formula & symmetry & system & method & remark & result & expt. \\
\hline
CdSnHg2Se4 & Pmmm & -4.5% biaxial strain in the (001) plane & MACE-MPA-0 (machine-learned potential) & - & ΔE vs. the undeformed cell 24.96 meV per atom; mean in-plane stress σ∥ (positive = tensile) -3.664 GPa & - \\
Ge2Si & Imma & +2.25% shear strain between [001] and [100] & r2SCAN & - & me* 0.22 m_e & - \\
Ruddlesden-Popper Sr2ZrO4 & I4/mmm & -4.5% biaxial strain in the (001) plane & PBEsol & - & ΔE vs. the undeformed cell 60.56 meV per atom; mean in-plane stress σ∥ (positive = tensile) -15.48 GPa & - \\
LiLu4InS8 & F-43m & - & PBE+rVV10L & - & me* 0.25 m_e & - \\
ScInGa2O6 & R3 & -1.5% biaxial strain in the (0001) plane & HSEsol & - & calculated minimum vertical band gap 4.679 eV & - \\
Al3B5N8 & Pm & - & PBE+D3(BJ) & - & cell parameter a 4.719 Å; b-axis length 2.669 Å; c lattice constant 12.34 Å; theoretical density 2.640 g/cm3; mean nearest-neighbour (NN) spacing 1.528 Å; interaxial angle β in the conventional cell 90.68 degrees & - \\
W2MoN3 & R32 & R32 order with 58% unlike pairs & LDA & - & average DOS within approximately ±0.4 eV of the Fermi level 0.517 states/eV per atom; E − E(R32 order, 67% unlike pairs) -0.490 meV per atom & - \\
ordered Ba0.5Ca0.5SnO3 & Pm & - & r2SCAN & doubtful: it includes the strain energy of another functional's geometry & formation energy per atom -2.40 eV atom⁻¹ & - \\
Y4MnCuTi2O12 & P-1 & -1.5% biaxial strain in the (001) plane & MACE-MPA-0 (machine-learned potential) & - & cell volume per atom 11.8 Å3/atom & - \\
LiVO2 & R-3m & -1% uniaxial strain along [0001] & PBEsol & - & cell parameter a 2.770 Å; c lattice constant 14.74 Å; theoretical density 4.573 g/cm3; mean nearest-neighbour (NN) spacing 2.004 Å; minimum first-shell distance around V 1.992 Å; largest V–ligand distance in the first coordination shell 1.992 Å & unstrained LiVO2 (R-3m): density 4.4 g/cm³; unstrained LiVO2 (α-NaFeO2 type, R-3m): a = 2.84, c = 14.7 Å \\
ordered Sn0.75Ge0.25O2 & Immm & -1.5% uniaxial strain along [010] & PBE & - & calculated band gap 0.74 eV & - \\
EuH2 & Pnma & +0.75% biaxial strain in the (001) plane & PBEsol & - & maximum local spin moment 6.581 μ_B; ΔE vs. the undeformed cell 0.275 meV per atom; mean in-plane stress σ∥ (positive = tensile) 0.718 GPa & - \\
HfWN2 & P-3m1 & - & LDA & doubtful: it includes the strain energy of another functional's geometry & formation energy per atom -1.20 eV atom⁻¹ & - \\
TiSnS2Se2 & P3m1 & - & PBE+D3(BJ) & - & cell parameter a 3.604 Å; c lattice constant 11.62 Å; theoretical density 4.935 g/cm3; mean nearest-neighbour (NN) spacing 2.546 Å & - \\
GaAlAs2 & Pmc21 & - & PBEsol & - & directional harmonic mean hole mass ⟨1/mh*⟩⁻¹ 0.184 m_e & - \\
ZrMnSi2 & Immm & - & PBE & - & formation energy per atom -0.70 eV atom⁻¹ & - \\
CdMgS2 & P3m1 & - & SevenNet-l3i5 (machine-learned potential) & - & cell volume per atom 24.7 Å3/atom & - \\
Co3Pt2Cu3 & P4mm & -3% biaxial strain in the (001) plane & AM05 & - & average DOS within approximately ±0.2 eV of the Fermi level 0.867 states/eV per atom; near-EF spin polarization -52.23 %; maximum local spin moment 1.778 μ_B & - \\
Fe3Sn & Fm-3m & - & rSCAN & - & cell volume per atom 13.7 Å3/atom & Fe3Sn (P63/mmc): volume 13.98 Å³/atom (diffraction) \\
Mo3ReS8 & Imm2 & - & PBE+D3(BJ) & - & formation energy per atom -0.85 eV atom⁻¹ & - \\
GaScAl2O6 & I-42m & - & PBEsol & - & theoretical density 4.729 g/cm3; mean nearest-neighbour (NN) spacing 1.894 Å; cell parameter a 5.161 Å; c lattice constant 6.976 Å; mean bond length between the Ga site and its 8 nearest neighbours 2.308 Å & - \\
Hf4ZrC2N3 & Imm2 & - & PBE & - & formation energy per atom -1.45 eV atom⁻¹ & - \\
ZnSnO2 & P4mm & - & PBE & doubtful & directional harmonic mean hole mass ⟨1/mh*⟩⁻¹ 1.145 m_e & - \\
rutile SnO2 & - & at 4 GPa & optB86b-vdW & - & cell volume per atom 12.1 Å3/atom & SnO2 (P42/mnm) at ambient pressure: volume 11.91 Å³/atom (diffraction) \\
ordered InGa0.5Al0.5O3 & Cm & +4.5% shear strain between [001] and [010] & PBEsol & - & mean nearest-neighbour (NN) spacing 1.915 Å; minimum first-shell distance around Ga 1.927 Å; largest Ga–ligand distance in the first coordination shell 2.166 Å & - \\
TaWIr3Cu & R3m & - & PBE & - & average DOS within approximately ±0.2 eV of the Fermi level 0.851 states/eV per atom & - \\
alpha-Sn & Fd-3m & - & PW91 & - & cell volume per atom 36.7 Å3/atom & volume 34.19 Å³/atom (diffraction) \\
Ga2Se2Te & R-3m & on the lattice of Sb2Se2Te & rev-vdW-DF2 & - & mean nearest-neighbour (NN) spacing 2.746 Å; mean bond length between the Ga site and its 6 nearest neighbours 2.876 Å & - \\
MoReSe4 & P-6m2 & - & rev-vdW-DF2 & - & average DOS within approximately ±0.2 eV of the Fermi level 0.592 states/eV per atom; near-EF spin polarization 9.98 %; maximum local spin moment 0.285 μ_B & - \\
ordered In0.75Ga0.25Te0.5Se0.5 & C2 & - & SevenNet-0 (machine-learned potential) & - & cell volume per atom 30.6 Å3/atom & - \\
Cd2PtZn & P4/mmm & -3.6% biaxial strain in the (001) plane, other dimensions held & rev-vdW-DF2 & - & average DOS within approximately ±0.2 eV of the Fermi level 0.327 states/eV per atom; Fermi velocity averaged over the Fermi surface 9.839 10⁵ m/s & - \\
ordered Sn0.25Si1.25Ge0.5C & P3m1 & -1.5% uniaxial strain along [1-100], other dimensions held & PBE & - & average DOS within approximately ±0.4 eV of the Fermi level 0.170 states/eV per atom & - \\